First-principles data

When Ga5N3As2 (C2) is calculated with LDA, the m_h* (harmonic average over directions) is 0.127 m₀.
We ran HSE06 on the (010) facet of Al2In3P5 (C2/m) (3.7 Å thick) and found that its computed direct gap E_g,dir is 0.721 eV. As measured, Al2In3P5 (alloy, P63mc) has a band gap of 2.23 eV (nanostructure, 300 K, photoluminescence).
When the point defect Y_La in RuLaBa2O6 (R-3) (1 out of 4) is calculated with HSE06 (remark: not the ground state; doubtful: it includes the strain energy of another functional's geometry), the ΔE_sub is -0.75 eV.
When the point defect Sn_Zn in AlZnFe2 (I4/mmm) (1 out of 9) is calculated with PBEsol, the DOS within ~0.4 eV of E_F is 0.811 states/eV per atom, the spin polarization ratio near the Fermi energy is -60.25 %, the net spin magnetic moment per cell is 35.6 Bohr magnetons and the largest atomic spin magnetic moment is 2.130 Bohr magnetons.
We ran r2SCAN on the (11-20) facet of BiCuAuIn (P3m1) (6.5 Å thick) and found that its E_vac − E_F is 4.47 eV.
When a sheet of MoVS3Se (Cm) (2 layers) is calculated with rVV10, the cleaving energy is 0.51 J m⁻².
We ran HSE06 on ZrCu2Tl2S4 (C2/m) and found that its mean atomic volume is 21.5 Å³ per atom.
We ran HSE06 on a (001) film of GeO2 (about 10 Å thick, with S for the outermost O) and found that its computed direct gap E_g,dir is 0.844 eV.